Computed values

We ran r2SCAN-L on tetragonal SrAg2Au [I4/mmm, no. 139] and found that its atomic volume is 23 Å3/atom. We ran r²SCAN on schafarzikite-type NiSb2O4 and found that its atomic volume is 15 Å3/atom. In experiments on NiSb2O4 (P42/mbc), the volume is 14.79 Å³/atom (diffraction). We ran HSE06 on rock-salt calcium sulphide and found that its atomic volume is 23 Å3/atom. When it is measured, the volume is 23.03 Å³/atom (diffraction). We ran r²SCAN on orthorhombic Hf3Se [Cmcm, no. 63] and found that its atomic volume is 20 Å3/atom. When cubic YZr3N4 [Pm-3m, no. 221] is calculated with PBEsol, the atomic volume is 12 Å3/atom. When MnGa4O8 [C2/m] is calculated with r²SCAN, the atomic volume is 11 Å3/atom. We ran r2SCAN+rVV10 on Tl2Ag2TiS4 [I-42m] and found that its atomic volume is 28 Å3/atom. We ran r²SCAN on tetragonal TaPd8 [I4/mmm, no. 139] and found that its atomic volume is 15 Å3/atom. We ran r2SCAN+rVV10 on Zr2I3Cl3 [Amm2] and found that its atomic volume is 34 Å3/atom. We ran HSE06 on scheelite-type europium(II) molybdate and found that its atomic volume is 15 Å3/atom. We ran PBEsol on tetragonal SrZn3Ga [I4mm, no. 107] and found that its atomic volume is 20 Å3/atom. When rhombohedral Sb2TeSe2 [R-3m, no. 166] is calculated with r2SCAN+rVV10, the atomic volume is 29 Å3/atom. In experiments on Sb2TeSe2 (R3m), the volume is 28.79 Å³/atom (diffraction). We ran r²SCAN on monoclinic Sc16MgCo24Ir7 [C2/m, no. 12] and found that its atomic volume is 14 Å3/atom. When hexagonal Ga2TeSe [P-6m2, no. 187] is calculated with r2SCAN+rVV10, the atomic volume is 27 Å3/atom. When Sn2Te5 [C2/m] is calculated with rev-vdW-DF2, the atomic volume is 35 Å3/atom. When Ni9O10 [P-1] is calculated with r2SCAN+U+rVV10, the atomic volume is 9 Å3/atom. When Fe6AlGe [P4/mmm] is calculated with r²SCAN, the atomic volume is 11 Å3/atom. When cubic ScZr3N [Pm-3m, no. 221] is calculated with r²SCAN, the atomic volume is 19 Å3/atom. We ran HSE06 on Be15Ge17P32 [P-4] (no spin) and found that its atomic volume is 18 Å3/atom. We ran r2SCAN+U on orthorhombic MnFeSiO4 [Pnma, no. 62] and found that its atomic volume is 11 Å3/atom. When tetragonal Sc3BC3 [P4/mmm, no. 123] is calculated with r²SCAN, the atomic volume is 12 Å3/atom. When CaCu5-type NdPt5 is calculated with r²SCAN, the atomic volume is 18 Å3/atom. Measurements on it find a volume of 18.12 Å³/atom (diffraction). When Fe4Ag [Fmmm] is calculated with r²SCAN, the atomic volume is 13 Å3/atom. When tetragonal BaCu2GeS4 [I-42m, no. 121] is calculated with r²SCAN, the atomic volume is 21 Å3/atom. In experiments on BaCu2GeS4 (P31), the volume is 21.65 Å³/atom (diffraction). We ran r2SCAN+rVV10 on Ruddlesden-Popper distrontium iridium tetroxide and found that its atomic volume is 14 Å3/atom. In the lab, Sr2IrO4 (I41/acd) shows a volume of 13.89 Å³/atom (diffraction). When monoclinic Ag16Cd8GeSi7S32 [Cm, no. 8] is calculated with r2SCANh, the atomic volume is 22 Å3/atom. We ran r²SCAN on triclinic SiAsS [P-1, no. 2] and found that its atomic volume is 25 Å3/atom. When monoclinic NiPdGe2 [P2_1/m, no. 11] is calculated with r²SCAN, the atomic volume is 15 Å3/atom. We ran r2SCAN+rVV10 on orthorhombic SiSe (silicon monoselenide) [Cmc2_1, no. 36] and found that its atomic volume is 24 Å3/atom. We ran HSE06+D3 on orthorhombic MgCd3S4 [Pmn2_1, no. 31] and found that its atomic volume is 24 Å3/atom. When tetragonal YTaPt6 [P4/mmm, no. 123] is calculated with r²SCAN, the atomic volume is 16 Å3/atom. When hexagonal Ca3La2Zr3S12 [P-62m, no. 189] (non-spin-polarized) is calculated with r²SCAN, the atomic volume is 23 Å3/atom.